Calculated properties

bismuth scandium aluminum nitride (BiSc6AlN8) in Pmm2 by GGA-PBE => formation enthalpy -1.36 eV/atom
SiO2 in Fd-3m by GGA-PBEsol (remark: doubtful: it includes the strain energy of another functional's geometry) => formation enthalpy -2.73 eV/atom; vs observed: formation enthalpy = -209.3 kcal/mol (β-cristobalite, 298 K)
tin zinc oxide (Sn3ZnO4) in Pmm2 by r2SCAN+rVV10 (remark: doubtful: it includes the strain energy of another functional's geometry) => formation enthalpy -1.41 eV/atom
SnPb4SeTe4 in R3m by PET-OMAD-S (machine-learned potential) => formation enthalpy -0.38 eV/atom
copper selenide (CuSe) in Cmcm by PET-OMAD-S (machine-learned potential) (remark: doubtful: it includes the strain energy of another functional's geometry) => formation enthalpy -0.12 eV/atom; vs observed: formation enthalpy = -36.8 kJ/mol (β, 298 K)
HgCd2S2Se in Imm2 by GGA-PBE (remark: doubtful: it includes the strain energy of another functional's geometry) => formation enthalpy -0.48 eV/atom
CoPtPdAg in Pmmm by LDA (remark: doubtful: it includes the strain energy of another functional's geometry) => formation enthalpy 0.22 eV/atom
Cd3SeTe2 in P-3m1 by PET-OMAD-S (machine-learned potential) => formation enthalpy -0.32 eV/atom
lithium palladium hydride (Li2PdH4) in I4/mmm by GGA-PBE => formation enthalpy -0.30 eV/atom
Mg5S4Se in Cm by MACE-MPA-0 (machine-learned potential) => formation enthalpy -1.38 eV/atom
ZnTe in P63mc, started as P63mc (form 2) by SevenNet-l3i5 (machine-learned potential) => formation enthalpy -0.48 eV/atom; vs observed: ZnTe (zincblende, F-43m): formation enthalpy = -120.5 kJ/mol (298 K)
magnesium cadmium sulfide (Mg5Cd3S8) in P-42m by GGA-PBEsol => formation enthalpy -1.12 eV/atom
ZrSiO4 in P321 by revTPSS (remark: doubtful: it includes the strain energy of another functional's geometry) => formation enthalpy -2.93 eV/atom; vs observed: ZrSiO4 (zircon, I41/amd): formation enthalpy = -2034.2 kJ/mol (298.15 K)
BP in Fmm2 by AM05 (remark: doubtful: it includes the strain energy of another functional's geometry) => formation enthalpy 0.04 eV/atom; vs observed: BP (F-43m): formation enthalpy = -115.5 kJ/mol, or -0.5984 eV/atom (298 K, fluorine combustion calorimetry)
LaSbRu2O6 in R3 by GGA-PBE => formation enthalpy -1.53 eV/atom
scandium yttrium lutetium oxide (ScYLu2O6) in R32 by MACE-MPA-0 (machine-learned potential) => formation enthalpy -3.57 eV/atom
Pt2HfSi in P21/m by GGA-PBE => formation enthalpy -0.87 eV/atom
LiCdF3 in Pm-3m by PET-MAD-S 1.6 (machine-learned potential) => formation enthalpy -2.34 eV/atom
Sn2Zr2S5Se3 in Pm by r2SCAN+D3(BJ) => formation enthalpy -1.08 eV/atom
TiMoCN in R3m by PW91 (remark: doubtful: it includes the strain energy of another functional's geometry) => formation enthalpy -0.79 eV/atom
indium gallium nitride (In3GaN4) in P63mc by MACE-MPA-0+D3(BJ) (machine-learned potential) => formation enthalpy -0.18 eV/atom
Al6N5P in Cm by revTPSS (remark: doubtful: it includes the strain energy of another functional's geometry) => formation enthalpy -1.14 eV/atom
WTaS2Se2, ultrathin sheet by GGA-PBEsol => formation enthalpy -0.83 eV/atom
yttrium aluminum nitride (Y5Al2N7) in R-3m by RPBE (remark: doubtful: it includes the strain energy of another functional's geometry) => formation enthalpy -1.42 eV/atom
NaMg4Sc in F-43m by GGA-PBE (remark: doubtful: it includes the strain energy of another functional's geometry) => formation enthalpy 0.10 eV/atom
magnesium zinc oxide (MgZnO2) in Pmc21 by RPBE => formation enthalpy -1.98 eV/atom
tantalum molybdenum sulfide (TaMo3S8) in P-6m2 by optB88-vdW => formation enthalpy -1.12 eV/atom
scandium tantalum zinc arsenide (ScTaZnAs) in Pmmn by GGA-PBEsol => formation enthalpy -0.34 eV/atom
lithium tantalum rhodium oxide (Li4TaRh3O8) in R-3m by GGA-PBEsol => formation enthalpy -1.56 eV/atom
indium gallium aluminum oxide (In2GaAlO6) in P-6m2 by MACE-MPA-0+D3(BJ) (machine-learned potential) => formation enthalpy -2.23 eV/atom
HfN in P63mc by PET-OMat-S (machine-learned potential) => formation enthalpy -1.42 eV/atom; vs observed: HfN (cubic, Fm-3m): formation enthalpy = -88.24 kcal/mol
intermetallic PdCo2MnNi4 in P-4m2 by r²SCAN (remark: doubtful: it includes the strain energy of another functional's geometry) => formation enthalpy -0.02 eV/atom